Simulation summary

When SrBaFr$_{2}$F$_{6}$ [Fm$\bar{3}$m] (+1% isotropic strain within the (111) plane) is calculated with HSE, the theoretical energy gap is 7.39 eV.
When AlIn$_{2}$P$_{2}$As [P3m1] (+1% isotropic strain within the (0001) plane) is calculated with LDA+SOC, the theoretical energy gap is 0.69 eV.
We ran HSE on AlNaTe$_{2}$ [P$\bar{4}$m2] and found that its theoretical energy gap is 1.86 eV.
When WYN$_{3}$ [Pm] (ε$_{biax}$ = +2.4% in the (001) plane, all other strains zero) is calculated with B1WC, the theoretical energy gap is 2.15 eV.
We ran DD-r²SCANH on RbCs$_{3}$Br$_{4}$ [Cmmm] and found that its theoretical energy gap is 7.41 eV.
We ran HSE on TaPd [P4/nmm] (+1.6% uniaxial strain along [100], other dimensions held) and found that its theoretical energy gap is 0.00 eV.
When GaBAs$_{2}$ [P$\bar{4}$m2] (P = 6 GPa) is calculated with r²SCAN, the theoretical energy gap is 0.63 eV.
We ran OFR2 on IrCu [P4mm] and found that its theoretical energy gap is 0.00 eV.
When NbW$_{3}$ [Pm$\bar{3}$n] is calculated with MS2, the theoretical energy gap is 0.00 eV.
We ran HSE on AlIn$_{4}$As$_{5}$ [R3m] (in the In$_{4}$AlP$_{5}$ lattice) and found that its theoretical energy gap is 1.30 eV.
As measured, unstrained RuNbSi (TiFeSi type, oI36, Ima2) has a band gap of 0 eV (a metal, no gap). We ran MS1 on RuNbSi [P$\bar{6}$m2] (ε$_{biax}$ = +3% in the (10$\bar{1}$0) plane, all other strains zero) and found that its theoretical energy gap is 0.00 eV.
We ran LDA (VWN) on Li2ClBr [I-42d] and found that its theoretical energy gap is 4.92 eV.
When Ge$_{2}$C$_{3}$ [C2/m] is calculated with rev-vdW-DF2, the theoretical energy gap is 0.55 eV.
As measured, unstrained TeO3 (VF3-type rhombohedral (phase I, beta-TeO3), R-3c) has a band gap of 3.25 eV (powder). We ran evGW0@PBEsol on TeO3 [R-3c] (-1.5% biaxial strain in the (11-20) plane) and found that its theoretical energy gap is 3.60 eV.
We ran HSE on SnPb$_{2}$MgSe$_{2}$S$_{2}$ [P2/m] and found that its theoretical energy gap is 0.18 eV.
When Ir$_{2}$WSi$_{2}$ [P$\bar{3}$m1] is calculated with WC, the theoretical energy gap is 0.00 eV.